DFT results

## Ru(0001) with Ge in a quarter of its top layer
r2SCAN+rVV10 results
remark: the slab's magnetism may be an artefact; the added element's arrangement is assumed
work function Φ: 4.82 eV

## hexagonal TaSi2(10-11) surface in P6422, outer planes as cut: Si/Si/Si/TaSi at depths of 0.0/0.1/0.7/1.2 Å
optB88-vdW//rev-vdW-DF2 results
remark: not checked against measurements
work function Φ: 5.06 eV
expt.: TaSi2 (P6222): work function 4.71 eV (298 K)

## tetragonal VAl3(101) surface in I4/mmm, outer planes as cut: Al/Al/Al/V at depths of 0.0/0.9/1.7/2.6 Å, axes: 3.8 × 3.8 × 8.3 Å
rev-vdW-DF2 results
remark: not checked against measurements
work function Φ: 4.73 eV

## cubic CoSi(110) surface in P213, outer planes as cut: CoSi/Si/Si/CoSi at depths of 0.0/0.6/1.0/1.6 Å
optB88-vdW//rev-vdW-DF2 results
remark: not checked against measurements
work function Φ: 5.01 eV
expt.: CoSi (P213): work function 4.87 eV (polycrystal)

## cubic W in Im-3m, (3 3 -2) face, unreconstructed, vicinal to (110)
DFT-PBEsol results
remark: not checked against measurements
work function Φ: 4.29 eV

## PtSi in Pnma, (001) surface, outer planes as cut: Pt/Si/Si/Pt at depths of 0.0/0.7/1.7/2.3 Å, axes: 5.7 × 3.6 × 6.0 Å
RPBE//rev-vdW-DF2 results
remark: not checked against measurements
work function Φ: 4.65 eV
expt.: PtSi (Pnma): work function 5.4 eV (approximate mid-value of reported values)

## NiSi in Pnma, (102) surface, outer planes as cut: Si/Ni/Si/Si at depths of 0.0/0.1/0.3/0.4 Å, axes: 5.2 × 3.4 × 5.6 Å
rev-vdW-DF2 results
remark: not checked against measurements
work function Φ: 4.86 eV
expt.: NiSi (Pnma): work function 4.84 eV (approximate value)

## NiSi2, (021) surface, fluorite structure, unreconstructed, terrace ending in a whole Si-Ni-Si layer, vicinal to (111), lowest-energy edge termination in PBEsol at midway chemical potentials, whose least coordinated atom is Si with 6 neighbours, with 1 more Si atom per period than the crystal and its terraces would have
LDA on rescaled PBEsol geometries results
remark: not checked against measurements
work function Φ: 4.99 eV

## cubic Al in Fm-3m, decohesion at a (111) layer of silver atoms substituting for aluminum, 3.63 Ag per nm² or 1 per 4 primitive cells of the plane, neutral cell, cut between atomic planes 2.30 Å apart, with Ag on the relaxed surface after cleaving
DFT-r2SCAN results
work function Φ (of the face with Ag): 4.11 eV

## Ta(110) with 25% of its top-layer atoms replaced by Cr
DFT-PBEsol results
remark: the added element's arrangement is assumed
work function Φ: 4.66 eV

## orthorhombic Ni2Si(100) surface in Pnma, outer planes as cut: Ni/Ni/Ni/Si at depths of 0.0/0.4/1.1/1.3 Å, axes: 5.0 × 3.7 × 7.0 Å
r2SCAN+rVV10//rev-vdW-DF2 results
remark: not checked against measurements
work function Φ: 4.61 eV
expt.: Ni2Si (Pnma): work function 4.94 eV

## tetragonal WSi2(001) surface in I4/mmm, C11b structure, 15.6 Å slab, relaxed in the 1×1 cell, cut between atomic planes 1.32 Å apart, with Si outermost on both sides
DFT-r2SCAN results
work function Φ: 4.63 eV
expt.: WSi2 (I4/mmm): work function 4.62 eV

## MoSi2, (530) surface, C11b structure, unreconstructed, vicinal to (110)
r2SCAN+rVV10 on rescaled PBEsol geometries results
remark: not checked against measurements
work function Φ: 4.55 eV

## cubic RuSi(210) surface in Pm-3m, outer planes as cut: Si/Ru/Si/Ru at depths of 0.0/0.7/1.3/2.0 Å
RPBE//rev-vdW-DF2 results
remark: not checked against measurements
work function Φ: 4.49 eV

## cubic Pb(223) surface in Fm-3m, unreconstructed, vicinal to (111)
DFT-PBEsol results
remark: not checked against measurements
work function Φ: 3.83 eV
expt.: Pb (Fm-3m): work function 4.14 eV (photoelectric)

## tetragonal CuAl2(310) surface in I4/mcm, outer planes as cut: Al/Al/Cu2/Al at depths of 0.0/0.1/0.4/0.6 Å, axes: 6.0 × 6.0 × 4.9 Å
optB88-vdW//rev-vdW-DF2 results
remark: not checked against measurements
work function Φ: 4.59 eV

## CoSi2, (331) surface, fluorite structure, unreconstructed, terrace ending in a whole Si-Co-Si layer, vicinal to (111), third lowest-energy edge termination in PBEsol at midway chemical potentials, whose least coordinated atom is Co with 4 neighbours, with 1 fewer Si atom per period than the crystal and its terraces would have
LDA on rescaled PBEsol geometries results
remark: not checked against measurements
work function Φ: 4.86 eV

## Rh2Si in Pnma, (110) surface, outer planes as cut: Rh/Si/Si/Rh at depths of 0.0/0.2/0.4/0.6 Å, axes: 5.5 × 3.9 × 7.4 Å
rev-vdW-DF2 results
remark: not checked against measurements
work function Φ: 4.79 eV

## Cu(111) with Co in a quarter of its top layer
RPBE results
remark: the added element's arrangement is assumed
work function Φ: 4.58 eV

## orthorhombic IrSi(101) surface in Pnma, outer planes as cut: Si/Ir2/Ir2/Si at depths of 0.0/0.2/1.9/2.1 Å, axes: 5.6 × 3.3 × 6.3 Å
optB88-vdW//rev-vdW-DF2 results
remark: not checked against measurements
work function Φ: 5.12 eV
expt.: IrSi (Pnma): work function 5.08 eV (photoemission in UHV)

## orthorhombic ZrSi2(021) surface in Cmcm, outer planes as cut: Si/Zr/Zr/Si at depths of 0.0/0.7/0.9/1.6 Å, axes: 3.7 × 14.8 × 3.7 Å
r2SCAN+rVV10//rev-vdW-DF2 results
remark: not checked against measurements
work function Φ: 3.93 eV
expt.: ZrSi2 (Cmcm): work function 3.95 eV

## Ti(0001) under 1.5% of biaxial tension
RPBE results
work function Φ: 3.94 eV

## cubic Mo(855) surface in Im-3m, unreconstructed, vicinal to (211)
DFT-PBEsol results
remark: not checked against measurements
work function Φ: 4.10 eV
expt.: Mo (Im-3m): work function 4.29 eV (thermionic emission)

## hexagonal WAl5(10-11) surface in P6322, outer planes as cut: Al/Al/Al/W at depths of 0.0/0.3/0.7/1.0 Å
RPBE//rev-vdW-DF2 results
remark: not checked against measurements; the surface reconstructs far from this termination
work function Φ: 4.19 eV

## orthorhombic RhSi(101) surface in Pnma, outer planes as cut: Si/Si/Si/Si at depths of 0.0/0.5/1.6/2.0 Å, axes: 5.6 × 3.1 × 6.4 Å
r2SCAN+rVV10//rev-vdW-DF2 results
remark: not checked against measurements; the surface reconstructs far from this termination
work function Φ: 4.90 eV

## NiAl in Pm-3m, (5 5 -1) surface, unreconstructed, vicinal to (110), lowest-energy edge termination in PBEsol at midway chemical potentials, whose least coordinated atom is Al with 7 neighbours, with 0.5 more Al atoms per period than the crystal and its terraces would have
r2SCAN+rVV10 on rescaled PBEsol geometries results
remark: not checked against measurements
work function Φ: 4.77 eV

## orthorhombic TiSi(101) surface in Pnma, outer planes as cut: TiSi/Ti/Ti/TiSi at depths of 0.0/1.0/1.4/2.4 Å, axes: 6.5 × 3.6 × 5.0 Å
rev-vdW-DF2 results
remark: not checked against measurements
work function Φ: 4.42 eV

## cubic RuAl(100) surface in Pm-3m, outer planes as cut: Ru/Al/Ru/Al at depths of 0.0/1.5/3.0/4.5 Å
rev-vdW-DF2 results
remark: not checked against measurements
work function Φ: 4.60 eV

## cubic Mo3Si(210) surface in Pm-3n, outer planes as cut: Mo/Mo4Si/Mo/Si at depths of 0.0/0.5/1.1/1.6 Å
optB88-vdW//rev-vdW-DF2 results
remark: not checked against measurements
work function Φ: 4.59 eV

## N-covered Rh(111) surface at θ = 0.25 ML
RPBE results
remark: the added element's arrangement is assumed
work function Φ: 5.42 eV

## monoclinic CuAl(110) surface in C2/m, outer planes as cut: Al/Al/Al/Cu at depths of 0.0/0.5/0.9/1.4 Å, axes: 12.1 × 4.1 × 6.9 Å
RPBE//rev-vdW-DF2 results
remark: not checked against measurements; the surface reconstructs far from this termination
work function Φ: 4.15 eV

## iridium (111) surface
r2SCAN+rVV10 results
work function Φ: 5.57 eV